TlGaAl2Sb4 (P-4m2) by r2SCAN (remark: doubtful: the gap is so narrow that the bands may be inverted) => electron band mass 0.10 mₑ
hexagonal Na3Sb (P63/mmc), +1.5% biaxial strain in the (0001) plane, other dimensions held by WC => electron band mass 0.06 mₑ
ordered PbS0.25Se0.25Te0.5 (C2/m), +0.75% uniaxial strain along [100] by rev-vdW-DF2 (remark: doubtful) => electron band mass 0.13 mₑ
CdGeO2 (P4/nmm), on the lattice of CdSnO2 by rev-vdW-DF2 => electron band mass 0.62 mₑ
SnSi11 (Cm) by GFN1-xTB (tight binding) (remark: doubtful: the gap is so narrow that the bands may be inverted) => electron band mass 0.40 mₑ
In2GaAl4P7 (Imm2), +0.5% biaxial strain in the (001) plane by PBE => electron band mass 0.40 mₑ
ordered Cd0.5Hg0.25Zn0.25Se (P3m1) by r²SCAN+rVV10 => electron band mass 0.06 mₑ
ordered Mg2Hf0.5Zr0.5O4 (C2/m), on the lattice of Mg4HfTiO8 by PBEsol => electron band mass 1.00 mₑ
GaAl2P3 (P3m1) by PBE => electron band mass 0.35 mₑ
PbZnO2 (P4mm), -1.2% uniaxial strain along [110] by rev-vdW-DF2 (remark: doubtful) => electron band mass 0.73 mₑ
YSc2In2N5 (Imm2), +2% biaxial strain in the (001) plane, other dimensions held by PBEsol => electron band mass 0.28 mₑ
ordered ZnS0.5Se0.5 (P3m1) by PBE => electron band mass 0.14 mₑ
hexagonal CsCdBr3, +0.5% uniaxial strain along [0001] by r2SCAN => electron band mass 0.33 mₑ
Pb2SnTiO6 (P4mm) by PBE => electron band mass 0.54 mₑ
AlTaO4 (P-4m2), at 4 GPa by PBE (remark: doubtful) => electron band mass 0.83 mₑ
ordered Ta1.5Nb0.5O5 (Pmm2), +4.5% uniaxial strain along [001] by SCAN => electron band mass 0.62 mₑ
SrTiO3 (P63/mmc), -1% uniaxial strain along [1-100] by PBEsol => electron band mass 0.64 mₑ [experimental value: SrTiO3 (Pm-3m): electron mass = 1.8 mₑ (roughly, a density-of-states mass, at light doping, below 9 K, from the electronic specific heat, on Nb-doped single crystals)]
ordered Sn0.25Ge0.25Si0.5O2 (C2), +2.4% biaxial strain in the (100) plane by LDA (remark: doubtful: it relaxed to a cell whose proportions differ from the given one's by over 8%) => electron band mass 0.53 mₑ
Ag5Ti2F13 (C2/m), +1.5% biaxial strain in the (001) plane, other dimensions held by PBEsol => electron band mass 0.81 mₑ
ordered Hf1.5Zr1.5N2O3 (Cm) by PBEsol => electron band mass 0.99 mₑ
K2PtC2 (P-3m1), +2% uniaxial strain along [11-20] by PBE (remark: doubtful) => electron band mass 0.26 mₑ
HfSi4C5 (I-4) by GFN1-xTB (tight binding) => electron band mass 2.88 mₑ
ordered Ba0.5Sr0.5HfO3 (Fm-3m) by PBE => electron band mass 0.49 mₑ
YGaAl4N6 (Cm) by PBE => electron band mass 0.27 mₑ